InCu₃Au₄Sn₄ in C2/m | r2SCAN+SOC (remark: doubtful: it includes the strain energy of another functional's geometry) | E_form: -0.03 eV atom⁻¹
Cs₂RbAg₃As₂ in R3̄m | HSE06 | E_form: -0.39 eV atom⁻¹
Cs₂CaI₂Cl₂ in I4/mmm | PBEsol | E_form: -1.96 eV atom⁻¹
La₄CoSb₂ in Cmmm | PBEsol | E_form: -0.72 eV atom⁻¹
KTlCdSnTe4 in I222 | vdW-DF3-opt2 (remark: doubtful: it includes the strain energy of another functional's geometry) | E_form: -0.46 eV atom⁻¹
NbW₃Mo₂ in Imma | vdW-DF3-opt2 (remark: doubtful: it includes the strain energy of another functional's geometry) | E_form: -0.07 eV atom⁻¹
HfTiRu6C in F-43m | vdW-DF-cx (remark: doubtful: it includes the strain energy of another functional's geometry) | E_form: -0.30 eV atom⁻¹
BaCaCdAs₂ in Cmc2₁ | HSE06 | E_form: -1.13 eV atom⁻¹
HfTi3N in Amm2 | r2SCAN | E_form: -0.81 eV atom⁻¹
Ti₄Ru₃Cu in Fmmm | r2SCAN | E_form: -0.63 eV atom⁻¹
Mg3VRh4 in P4/mmm | HSE06 (remark: doubtful: it includes the strain energy of another functional's geometry) | E_form: -0.64 eV atom⁻¹
K₂H₄CdCr₂O₁₀ in P1̄ | revTPSS (remark: doubtful: it includes the strain energy of another functional's geometry) | E_form: -1.43 eV atom⁻¹
U₂Ni₃Al in P6₃/mmc | r2SCAN (remark: doubtful) | E_form: -0.36 eV atom⁻¹
MnCo8 in I4/mmm | vdW-DF2 (remark: doubtful: it includes the strain energy of another functional's geometry) | E_form: 0.06 eV atom⁻¹
LaBiO₂Se in P2₁/m | HSE06 | E_form: -2.11 eV atom⁻¹
LiAlSiGeO₆ in P2 | r2SCAN+D3(BJ) (remark: doubtful: it includes the strain energy of another functional's geometry) | E_form: -2.59 eV atom⁻¹
LaPtRhGe₂ in P4/nmm | MACE-MPA-0 (machine-learned potential) | E_form: -0.98 eV atom⁻¹
BaLiBiTe3 in P21/m | WC (remark: doubtful: it includes the strain energy of another functional's geometry) | E_form: -0.97 eV atom⁻¹
MgPd₂Sb in Fm3̄m | PET-MAD-S 1.6 (machine-learned potential) | E_form: -0.60 eV atom⁻¹
Sr₃ZnTaNbO₉ in P3m1 | LDA (remark: doubtful: it includes the strain energy of another functional's geometry) | E_form: -3.14 eV atom⁻¹
LiCrSe₂ in R3̄m | r2SCAN | E_form: -1.10 eV atom⁻¹
Y₂AlN₃ in C2/m | HSE06 | E_form: -1.42 eV atom⁻¹
Rb₄AlInGa₄ in Imm2 | PET-OMat-S (machine-learned potential) | E_form: -0.09 eV atom⁻¹
Mn4FePtNi4 in P4/m | r2SCAN | E_form: -0.30 eV atom⁻¹
Hf₅Bi₄ in I4/m | HSE06 (remark: doubtful: it includes the strain energy of another functional's geometry) | E_form: -0.23 eV atom⁻¹
HfCoAs in Pnma | HSE06 (remark: doubtful: it includes the strain energy of another functional's geometry) | E_form: -0.72 eV atom⁻¹
HfSiO4 in I41/amd | LDA | E_form: -3.64 eV atom⁻¹ [experimental value: formation enthalpy = -2050 kJ/mol (powder, 298 K, drop solution calorimetry)]
Mo₃ReS₆Te₂ in Pmm2 | r2SCAN+rVV10 (remark: doubtful: it includes the strain energy of another functional's geometry) | E_form: -0.72 eV atom⁻¹
RuWNiCuAl4 in Fmm2 | PET-OMat-S (machine-learned potential) | E_form: -0.35 eV atom⁻¹
Y₂PtGa₂ in C2/m | r2SCAN | E_form: -1.03 eV atom⁻¹
K₃ScTa₂O₉ in P3̄m1 | mBEEF (remark: doubtful: it includes the strain energy of another functional's geometry) | E_form: -2.64 eV atom⁻¹
La₄InTe₃ in I4/mmm | HSE06 (remark: doubtful: it includes the strain energy of another functional's geometry) | E_form: -1.54 eV atom⁻¹